First-principles data

barium strontium cadmium fluoride (BaSrCd2F8) (#8) was studied in r²SCAN, where its theoretical density equals 5.055 g/cm3, its average nearest-neighbour interatomic distance equals 2.255 Å, its lattice constant a equals 16.03 Å, its unit-cell edge length b equals 4.328 Å, its c equals 5.698 Å and its cell angle beta (conventional cell) equals 90.78 °.
Within HSE06, rock-salt PbSe (Fm-3m) (-3.6% uniaxial strain along [111], other dimensions held) is found to have a computed band gap of 0.4 eV. Experimentally, unstrained PbSe (Fm-3m) has a band gap of 0.27 eV (powder, diffuse reflectance).